DFT results

hexagonal Hf<sub>5</sub>C<sub>3</sub>Te (P-62m) / r²SCAN / E<sub>f</sub>: -0.86 eV/atom
tetragonal NbHg<sub>2</sub> (I4/mmm) / optB86b-vdW / E<sub>f</sub>: 0.20 eV/atom
tetragonal Ta<sub>8</sub>CoSiSb<sub>4</sub>H<sub>2</sub> (I422) / r²SCAN / E<sub>f</sub>: 0.04 eV/atom
hexagonal LuGa<sub>3</sub> (P6<sub>3</sub>/mmc) / BEEF-vdW / E<sub>f</sub>: -0.41 eV/atom [expt.: LuGa3 (Pm-3m): formation enthalpy -209 kJ/mol, or -0.541 eV/atom (high-temperature direct synthesis calorimetry)]
orthorhombic La<sub>5</sub>Tl<sub>2</sub> (Pnma) / r²SCAN / E<sub>f</sub>: -0.36 eV/atom
tetragonal K<sub>2</sub>ReO<sub>4</sub> (I4/mmm) / r²SCAN / E<sub>f</sub>: -1.93 eV/atom
triclinic CsSi<sub>3</sub>BP<sub>4</sub> (P1) / vdW-DF-cx / E<sub>f</sub>: -0.32 eV/atom
Mo3B2S9 (P-62m) / r2SCAN+rVV10 / E<sub>f</sub>: -0.78 eV/atom
B18C5N17 (I-4) / r²SCAN / E<sub>f</sub>: -1.02 eV/atom
orthorhombic MgSc<sub>2</sub>HfTe<sub>6</sub> (Fdd2) / r2SCAN+rVV10 / E<sub>f</sub>: -1.16 eV/atom
rhombohedral Ba<sub>2</sub>NiZn (R3m) / r2SCAN+rVV10 / E<sub>f</sub>: -0.08 eV/atom
monoclinic Ti<sub>2</sub>V<sub>4</sub>C<sub>5</sub> (C2/m) / r²SCAN / E<sub>f</sub>: -0.79 eV/atom
W3CrTc8Si4 (Pm-3m) / r²SCAN / E<sub>f</sub>: -0.32 eV/atom
NdThCN (P4/nmm) / r²SCAN / E<sub>f</sub>: -1.00 eV/atom
orthorhombic Ba<sub>2</sub>CeO<sub>4</sub> (Pbam) / r²SCAN / E<sub>f</sub>: -3.25 eV/atom
orthorhombic CuI (Pnma) / r²SCAN / E<sub>f</sub>: -0.18 eV/atom [expt.: CuI (marshite, F-43m): formation enthalpy -67.8 kJ/mol (298 K)]